With DFT-LDA, we obtain for NbAgIrCu (Pmmm) (remark: doubtful: it includes the strain energy of another functional's geometry) an enthalpy of formation of 0.12 eV per atom. With r²SCAN+rVV10, we obtain for Ti2Cu5Ni5 (Pmmm) (1 + 1 superlattice) an enthalpy of formation of -0.15 eV per atom. Calculations on PtLaGe2 (Cmcm) with DFT (r2SCAN) yield an enthalpy of formation of -1.01 eV per atom. Calculations on Sr3Pb3Sn2O2 (R-3m) (1 + 1 superlattice) with DFT (PBEsol) yield an enthalpy of formation of -1.00 eV per atom. Calculations on Ni2BC (Amm2) (1 + 1 superlattice) with MS-B86bl yield an enthalpy of formation of 0.17 eV per atom. With DFT (PBEsol), we obtain for Rh2VMn (P4/mmm) (3 + 3 superlattice) (remark: not the ground state) an enthalpy of formation of -0.19 eV per atom. Calculations on Ta2Pd (I4/mcm) with TM (remark: doubtful: it includes the strain energy of another functional's geometry) yield an enthalpy of formation of -0.07 eV per atom. With MACE-MPA-0 (machine-learned potential), we obtain for BiPd2Rh2La2SbAs2 (P4mm) (1 + 1 superlattice) an enthalpy of formation of -0.90 eV per atom. Calculations on Hf2MnNi2 (Immm) with DFT (PBEsol) yield an enthalpy of formation of -0.32 eV per atom. Experiment gives Bi2O3 (P21/c) a formation enthalpy of -138 kcal/mol (298 K). With hybrid DFT (HSE06), we obtain for bismuth oxide (Bi2O3) (P-3m1) an enthalpy of formation of -1.04 eV per atom. Calculations on LiNbO3-type zinc metagermanate (R3c) with DFT (r2SCAN) yield an enthalpy of formation of -1.73 eV per atom. With PBEsol+D3(BJ), we obtain for BiAg2Ba2Sb (P-6m2) (1 + 1 superlattice) (remark: doubtful: it includes the strain energy of another functional's geometry) an enthalpy of formation of -0.70 eV per atom. Calculations on Zn5CdSe6 (R3) with DFT (PBEsol) yield an enthalpy of formation of -0.64 eV per atom. Calculations on Ru2ZrSiGe (P4/mmm) (1 + 1 superlattice) with hybrid DFT (HSE06) yield an enthalpy of formation of -0.79 eV per atom. Measurements on Cu3Pt (Pm-3m) find a formation enthalpy of -43.19 kJ/mol, or -0.1119 eV/atom (powder, direct synthesis calorimetry). With DFT (r2SCAN), we obtain for Cu3Pt (Pm-3m) an enthalpy of formation of -0.16 eV per atom. Calculations on Ag2YAl (Fm-3m) with rSCAN (remark: doubtful: it includes the strain energy of another functional's geometry) yield an enthalpy of formation of -0.35 eV per atom.